| formula | symmetry | case | functional | remark | result | measured |
|---|---|---|---|---|---|---|
| Fe2PtCo | #47 | - | EAM (force field) | without LO-TO splitting | highest zone-center phonon frequency 281 cm-1 | - |
| ordered Ga0.5In1.5O3 | #146 | - | DFT-r2SCAN | - | volume 12.0 Å³/atom | - |
| Hf5CrSb9 | #85 | - | DFT-PBE | - | net magnetic moment 0.00 μB/atom | - |
| SrH2 | Fm-3m | - | PBE+D2 | - | theoretical smallest direct gap 2.858 eV | - |
| MoSiC2 | #160 | - | MACE-MPA-0 (machine-learned potential) | - | formation energy 0.14 eV/atom | - |
| Cd4Zn2S3Se3 | P3m1 | +1.5% biaxial strain in the (0001) plane | HSE06@PBE | - | theoretical smallest direct gap 1.454 eV | - |
| Mg2PCl | #160 | - | DFT-PBEsol | - | formation energy -0.83 eV/atom | - |
| Y2AlVO7 | Cm | on the lattice of Y2GaVO7 | DFT-PBEsol | - | theoretical band gap 2.81 eV | - |
| Ga2AlAs3 | #156 | - | DFT-PBE | - | hole mass (harmonic mean over directions) 0.099 m_e | - |
| 2H-CuAlO2 | P63/mmc | -4.5% uniaxial strain along [0001] | DFT-HSE06 | - | theoretical smallest direct gap 4.007 eV | - |
| ordered Ta0.75Nb0.25C | #47 | - | DFT (LDA) | doubtful | density of states within about 0.2 eV of the Fermi level 0.304 states/eV per atom | - |
| Mo2ReS5Se | - | ultrathin sheet, uniaxially strained by +2% along a shortest lattice vector | DFT-PBEsol | - | lattice constant a 3.206 Å; lattice constant b 16.59 Å; mean distance to the nearest neighbour 2.386 Å; height between the outermost atoms 3.215 Å; shortest distance from Re to its first shell of neighbours 2.344 Å; longest distance from Re to its first shell of neighbours 2.525 Å | - |
| Nb5MoN6 | #187 | - | DFT-PBEsol | - | volume 10.5 Å³/atom | - |
| ordered Hf0.25Zr0.75O2 | #115 | uniaxial strain ε = -3% along [001] | DFT-PBE | - | lattice constant a 3.628 Å; lattice constant c 10.23 Å; density 7.157 g/cm³; mean distance to the nearest neighbour 2.088 Å; shortest distance from O to its first shell of neighbours 2.085 Å; longest distance from O to its first shell of neighbours 2.091 Å | - |
| NiCO3 (nickel carbonate) | #167 | (0001) biaxial strain, ε = +0.5% | DFT-r2SCAN | - | lattice constant a 4.620 Å; lattice constant c 14.55 Å; density 4.398 g/cm³; mean distance to the nearest neighbour 1.447 Å; shortest distance from C to its first shell of neighbours 1.291 Å; longest distance from C to its first shell of neighbours 1.291 Å | unstrained NiCO3 (gaspeite, R-3c): a = 4.609, c = 14.737 Å; unstrained NiCO3 (rhombohedral, R-3c): density = 4.389 g/cm³ |
| InTe | I4/mcm | - | DFT (LDA) | - | volume 29.8 Å³/atom | InTe (Fm-3m): volume = 29.22 Å³/atom (diffraction) |
| ordered SrHf0.5Ti0.5O3 | #225 | (001) biaxial strain, ε = +2% | PET-OMAD-S (machine-learned potential) | - | volume 13.1 Å³/atom | - |
| Hf5S9Se | P3m1 | - | HSE06@PBE | - | theoretical smallest direct gap 2.298 eV | - |
| NiAg2Zn | P4/mmm | - | revPBE | - | theoretical band gap 0.00 eV | - |
| PbPS3 | - | ultrathin sheet | DFT (LDA) | - | theoretical smallest direct gap 2.175 eV | - |
| HfNbCr2Mo4 | #123 | - | DFT-r2SCAN | - | lattice constant a 4.423 Å; lattice constant c 6.264 Å; density 10.29 g/cm³; mean distance to the nearest neighbour 2.702 Å; shortest distance from Nb to its first shell of neighbours 2.693 Å; longest distance from Nb to its first shell of neighbours 2.693 Å | - |
| dolomite-type BaB2SnO6 | - | lattice fixed to that of SrB2SnO6 | DFT-r2SCAN | - | mean distance to the nearest neighbour 1.555 Å; mean distance from the Ba site to its 6 nearest neighbours 2.620 Å | - |
| lead-tin yellow type I (Pb2SnO4) | #135 | (100)-plane biaxial strain: +2.4%, cell clamped out of plane | PBEsol0 | - | theoretical smallest direct gap 3.766 eV | - |
| Nd2NiO4 | #69 | - | CHGNet 0.3.0 (machine-learned potential) | - | volume 13.2 Å³/atom | Nd2NiO4 (Cmce): volume = 13.00 Å³/atom (diffraction) |